compound, symmetry, system, method, remark, theoretical band gap [eV], measured
B2 AlRu, Pm-3m, -, DFT (LDA), -, 0.0, "band gap 0 eV (metallic, no gap)"
SnHfO4, #51, -, HSE06@PBE, -, 4.5, -
InScYN3, -, "(110) surface slab, approx. thickness 10 Å, La instead of the outermost Y", LAK, -, 0.8, -
ZnCdSeTe, #160, -, HSE06@PBE, -, 1.5, -
alpha-stannous selenide, -, "2D sheet, 3 monolayers", HSE06@PBE, "doubtful: the k-points may have missed a band edge, or a crossing of bands", 1.2, "SnSe (alpha phase, Pnma): band gap 1.4 eV (few layers, film, 6 layers, 4.2 K, scanning tunneling spectroscopy)"
B2 ruthenium monosilicide, -, "(110) face, t_film = 12.3 Å", DFT (r2SCAN), -, 0.0, bulk RuSi (P213): band gap 0.31 eV (activated resistivity)
tungsten digermanide, #139, "(100) face, t_film = 8.4 Å", optB86b-vdW, -, 0.0, -
SnLiNO, #29, -, DFT (PBEsol), -, 1.5, -